Calculated properties

compound; symmetry; case; functional; calculated band gap Eg [eV]; measured
monoclinic GeCu₂O₄; C2/c; -; B1WC; 2.4; -
trigonal CoPd₂In₂; P3m1; -; optPBE-vdW; 0.0; -
cubic K₂SBr₆; Fm3̄m; -; WC; 1.1; -
CdZn3SeTe3; Amm2; -0.5% biaxial strain in the (010) plane; GGA-PBEsol; 0.8; -
Te2SeSO8; Cm; +1% biaxial strain in the (010) plane; DD-r2SCANH; 5.1; -
Mg2Zn3S4Te; R3m; -; r2SCAN+D4; 0.7; -
monoclinic Cs₂ThCl₄IBr; Cm; -; GGA-PBEsol; 4.0; -
Hf2ZrIr6Pt3; C2/m; +0.75% biaxial strain in the (001) plane; HSE; 0.0; -
Lu2Si2O7; C2/m; +3% biaxial strain in the (100) plane; HSE; 6.4; unstrained Lu2Si2O7 (C2/m): optical gap = 7.15 eV (10 K, exciton peak in synchrotron VUV luminescence excitation)
monoclinic Mg₂Zn₂S₃Se; Pm; -1.6% uniaxial strain along [010]; r2SCAN0; 4.4; -
trigonal SrZrP₂O₈; P3̄; -; HISS+SOC; 6.5; -
tetragonal ScAlN₂; P4/mmm; -1.2% biaxial strain in the (001) plane; DD-r2SCANH; 1.7; -
trigonal Sr₂CaSe₃; P3̄m1; -; evGW0@r2SCAN; 4.0; -
ZnSe; -; +3% uniaxial strain along [110]; r²SCAN; 1.7; unstrained ZnSe (zincblende, F-43m): band gap = 2.7 eV (298 K)
monoclinic MgPb₃SeSTe₂; Pm; -; HSE; 1.5; -
BiInO3; Pna21; +0.5% biaxial strain in the (010) plane; GGA-PBEsol; 2.8; -